Computed values

According to HSE06 with spin-orbit coupling, rock-salt AgBr (No. 225) (structure relaxed at the r²SCAN level) has a theoretical E_g (direct) of 3.58 eV. Measurements on AgBr (phase not stated) find a smallest direct gap of 4.44 eV (4.2 K, exciton peak plus binding energy, optical absorption).
At the HSE06+D3 level, antifluorite Mg2Pb shows a theoretical E_g (direct) of 1.00 eV.
At the DD-RSH-CAM level, tetragonal Zn3As2 (No. 137) (structure relaxed at the r²SCAN level) shows a theoretical E_g (direct) of 0.76 eV. In experiments on Zn3As2 (I41/acd), the band gap is 1.0 eV.
According to r2SCAN0, rock-salt BaS (Fm-3m) (on the r2SCAN+rVV10 structure) has a theoretical E_g (direct) of 4.15 eV. Experiment gives BaS (Fm-3m) a smallest direct gap of 3.94 eV (NaCl structure, 2 K, at X).
At the HSE06+D3 level, monoclinic BaGa2Ge2O8 (No. 14) shows a theoretical E_g (direct) of 5.39 eV.
According to HSE06+D3, pyrochlore AgSbO3 has a theoretical E_g (direct) of 2.28 eV. Experiment gives AgSbO3 (Fd-3m) a band gap of 2.3 eV (powder, spectroscopic ellipsometry).
At the r2SCAN+D3 level, skutterudite CeRu4P12 shows a theoretical E_g (direct) of 0.51 eV. Experiment gives it a band gap of 0.09 eV (filled skutterudite, resistivity).
According to r2SCAN0, ilmenite NaBiO3 (structure relaxed at the r²SCAN level) has a theoretical E_g (direct) of 3.66 eV.
According to DD-RSH-CAM with spin-orbit coupling, ZnTe (geometry from r2SCAN plus rVV10 nonlocal correlation) has a theoretical E_g (direct) of 2.50 eV. Experimentally, it has a band gap of 2.39 eV (2 K).
According to G0W0 from HSE06, livingstonite HgSb4S8 (geometry from r2SCAN plus rVV10 nonlocal correlation) has a theoretical E_g (direct) of 2.06 eV.
According to DFT-PBE, ReO3-type ScF3 has a theoretical E_g (direct) of 6.66 eV.
At the HSEsol level, chalcopyrite CdSiP2 shows a theoretical E_g (direct) of 1.90 eV. In experiments on it, the smallest direct gap is 2.65 eV (chalcopyrite, 293 K, thermoreflectance).